{"compound": "trigonal Mg2BaP2", "space_group": "P-3m1", "system": "+2.25% biaxial strain in the (0001) plane, other dimensions held", "method": "HSE06@PBE", "calculated direct band gap [eV]": 2.620}
{"compound": "cubic PbTlI3", "space_group": "Pm-3m", "system": "at 2 GPa", "method": "GGA-PBE", "average electron effective mass [m0]": 0.14}
{"compound": "Co2CuAl", "space_group": "P4/mmm", "method": "PET-OMat-S (machine-learned potential)", "enthalpy of formation [eV/atom]": -0.1}
{"compound": "HfS2", "system": "2D sheet", "method": "HSE03", "EA [eV]": 5.0}
{"compound": "orthorhombic ordered TiCl1.5I1.5", "space_group": "Amm2", "system": "-1% uniaxial strain along [100]", "method": "PBE+D3(BJ)", "length of lattice vector a [Å]": 5.858, "unit cell dimension b [Å]": 11.62, "c-axis lattice parameter [Å]": 6.893, "mass density [g/cm³]": 4.124, "avg. NN distance rNN [Å]": 2.546, "shortest center-to-vertex distance in the Ti coordination polyhedron [Å]": 2.420}
{"compound": "cubic NaSbF6", "space_group": "Fm-3m", "system": "+1.6% uniaxial strain along [110]", "method": "GGA-PBEsol", "energy difference ΔE with respect to the unstrained lattice [meV per atom]": 0.160, "stress along the uniaxial loading direction (positive for tension) [GPa]": 0.208}
{"compound": "w-BN", "space_group": "P63mc", "system": "+2% uniaxial strain along [0001]", "method": "vdW-DF-cx", "calculated band gap Eg [eV]": 5.2, "measured": "unstrained BN (phase not stated): band gap 6.4 eV (300 K, indirect)"}
{"compound": "orthorhombic Co4RuSi10", "space_group": "Immm", "system": "+1.5% biaxial strain in the (001) plane", "method": "GGA-PBE", "longest Co bond length in the first coordination shell [Å]": 2.350, "out-of-plane strain ε⊥ for the (001) orientation [%]": -1.888}
{"compound": "trigonal MoSSe", "space_group": "P-3m1", "method": "optB88-vdW", "bulk modulus [GPa]": 51}
{"compound": "KYAg10", "space_group": "P6/mmm", "system": "+0.8% uniaxial strain along [1-100]", "method": "vdW-DF", "calculated band gap Eg [eV]": 0.0}
{"compound": "orthorhombic NiPdPtFe", "space_group": "Pmm2", "method": "GGA-PBE", "V/N [Å3/atom]": 14}
{"compound": "rhombohedral ZrSi5C4Ge2", "space_group": "R3", "method": "MACE-MPA-0 (machine-learned potential)", "enthalpy of formation [eV/atom]": 0.1}
{"compound": "InSb3Te6", "system": "2D sheet", "method": "HSE06 hybrid DFT", "calculated band gap Eg [eV]": 0.6}
{"compound": "hexagonal MgNaP", "space_group": "P63mc", "method": "GGA-PBEsol", "lowest Γ-point phonon frequency excluding acoustic modes (imaginary reported as negative) [cm^-1]": 60.88}
{"compound": "dolomite-type BaB2TiO6", "system": "+1% uniaxial strain along [0001]", "method": "GGA-PBEsol", "static dielectric constant ε0": 18, "measured": "unstrained BaB2TiO6 (R-3): static permittivity 11.5 (ceramic, microwave frequency)"}
{"compound": "Rh", "space_group": "Fm-3m", "method": "GGA-PBE", "C44 [GPa]": 187.5, "Poisson's ratio (Voigt–Reuss–Hill average)": 0.250, "polycrystalline longitudinal elastic wave velocity vl [km/s]": 6.197, "polycrystalline shear wave velocity [km/s]": 3.578, "θD from the mean sound velocity [K]": 489.9, "measured": "C44 184 GPa (single crystal), Poisson's ratio 0.26 (fcc, 298 K, annealed), longitudinal speed of sound 6.19 km/s (fcc, 293 K), transverse speed of sound 3.64 km/s (polycrystal), Debye temperature 478 K (from the low-temperature heat capacity, on a sample of 99.98% purity)"}
{"compound": "Sc4IrCuZn2", "space_group": "R-3m", "method": "PET-MAD-S 1.6 (machine-learned potential)", "Hill shear modulus [GPa]": 45.67, "Young's modulus E in the Hill approximation [GPa]": 117.2, "C11 [GPa]": 155.2, "C12 [GPa]": 59.43, "C13 [GPa]": 53.59, "C33 [GPa]": 168.1}
{"compound": "TiSi2O6", "space_group": "C222", "method": "r²SCAN0", "calculated band gap Eg [eV]": 6.9}
{"compound": "hexagonal MoSeTe", "space_group": "P-6m2", "system": "+1.5% biaxial strain in the (0001) plane", "method": "PET-OMat-S+D3(BJ) (machine-learned potential)", "V/N [Å3/atom]": 22}
{"compound": "tetragonal ordered Hf0.2Ti0.8N", "space_group": "I4/m", "method": "PET-OMat-S (machine-learned potential)", "C44 [GPa]": 128.0, "Poisson's ratio (Voigt–Reuss–Hill average)": 0.267, "polycrystalline longitudinal elastic wave velocity vl [km/s]": 7.955, "polycrystalline shear wave velocity [km/s]": 4.485, "θD from the mean sound velocity [K]": 687.3}
{"compound": "monoclinic TiAl2Ba3O8", "space_group": "Cm", "system": "+0.5% biaxial strain in the (001) plane", "method": "GGA-PBEsol", "calculated band gap Eg [eV]": 2.4}
{"compound": "Ga2TeSe", "space_group": "P4/mmm", "method": "GGA-PBEsol", "remark": "doubtful", "mean density of states in a window of roughly ±0.2 eV centred on EF [states/eV per atom]": 0.439, "average Fermi velocity [10⁵ m/s]": 8.266}
{"compound": "ZnV2O6", "space_group": "C2", "system": "+2.25% biaxial strain in the (001) plane", "method": "GGA-PBE", "calculated direct band gap [eV]": 2.566, "measured": "unstrained ZnV2O6 (C2/m): smallest direct gap 2.6 eV (powder, diffuse reflectance)"}
{"compound": "orthorhombic Ti2La2O7", "space_group": "Cmc21", "method": "r²SCAN+SOC", "remark": "doubtful", "hole conductivity effective mass (directional harmonic mean) [m0]": 3.950}
{"compound": "trigonal SnGe2Te3", "space_group": "P-3m1", "system": "+2% biaxial strain in the (0001) plane", "method": "GGA-PBEsol", "V/N [Å3/atom]": 28}
{"compound": "monoclinic AlGaIn2N4", "space_group": "Cm", "method": "HSE06@PBE", "calculated direct band gap [eV]": 1.771}
{"compound": "MnFeNi2", "space_group": "Pmmm", "system": "+0.8% biaxial strain in the (001) plane", "method": "GGA-PBEsol", "remark": "not the ground state", "V/N [Å3/atom]": 11}
{"compound": "monoclinic CrPbF5", "space_group": "P21/c", "method": "PBE+U", "length of lattice vector a [Å]": 5.838, "unit cell dimension b [Å]": 10.82, "c-axis lattice parameter [Å]": 7.865, "β (conventional cell) [degrees]": 109.6}
{"compound": "BaSrHf2O6", "space_group": "Fm-3m", "method": "GGA-PBEsol", "bulk modulus [GPa]": 176}
{"compound": "orthorhombic SnZrCo2H6", "space_group": "Amm2", "method": "PET-OMat-S (machine-learned potential)", "bulk modulus [GPa]": 90}
{"compound": "hexagonal NiPd", "space_group": "P-6m2", "method": "GGA-PBEsol", "mean density of states in a window of roughly ±0.2 eV centred on EF [states/eV per atom]": 1.997, "average Fermi velocity [10⁵ m/s]": 2.024, "DOS spin polarization near EF [%]": -83.15, "highest spin moment of any atom [Bohr magnetons]": 0.875}
{"compound": "monoclinic NiPd3Ge2Si2", "space_group": "Pm", "method": "TPSS", "mean density of states in a window of roughly ±0.2 eV centred on EF [states/eV per atom]": 0.274}